Calculated properties

compound & space group & theory & result & expt. \\
\hline
sodium vanadium sulfide Na$_5$VS$_4$ & P2$_1$/m & HSE06 & volume 22.6 Å3/atom & - \\
IrBe2 & I4/mmm & r2SCAN & shear modulus of elasticity 127 GPa; elastic modulus 317 GPa & - \\
vanadium oxide V$_2$O$_5$ & P4/n & r²SCAN+rVV10 & volume 12.2 Å3/atom & V2O5 (Pmmn): volume = 12.80 Å³/atom (292 K, diffraction) \\
Tm$_{15}$H$_4$O$_{15}$F$_{11}$ & P3m1 & r2SCAN & shear modulus of elasticity 74 GPa; elastic modulus 192 GPa & - \\